GeCrTe₃ (R-3) by hybrid DFT (HSE06) -> maximum local spin moment 3.448 μB [observed: ordered moment 3 μB (layered van der Waals crystal, ferromagnetic, single crystal, for Cr, 10 K, magnetization)]
Ba2ErPO6 (Fm-3m), +1.6% uniaxial strain along [110] by DFT-PBEsol -> maximum local spin moment 2.835 μB, E_strained − E_unstrained -21.04 meV atom⁻¹, uniaxial stress (tension positive) 3.645 GPa
AuMnS₂ (R-3m), on the lattice of AuCoS2 by hybrid DFT (HSE06) -> maximum local spin moment 2.066 μB
Na2CoSnO4 (P2/m) by DFT (r2SCAN) -> maximum local spin moment 2.633 μB
Sr₂CrNbO₆ (C2/m), +3% uniaxial strain along [010], other dimensions held by hybrid DFT (HSE06) (remark: not the ground state) -> maximum local spin moment 2.567 μB, E_strained − E_unstrained 10.42 meV atom⁻¹, uniaxial stress (tension positive) 8.927 GPa
Cs₂BaMnBr₆ (P-3m1) by MGGAC -> maximum local spin moment 4.590 μB
CuNiO₂ (C2/m) by r2SCAN+rVV10 (remark: doubtful) -> maximum local spin moment 1.549 μB
NiC2N2S2 (C2/m) by hybrid DFT (HSE06) -> maximum local spin moment 1.569 μB [observed: ordered moment 1.75 μB (for Ni, 1.5 K, neutron powder diffraction)]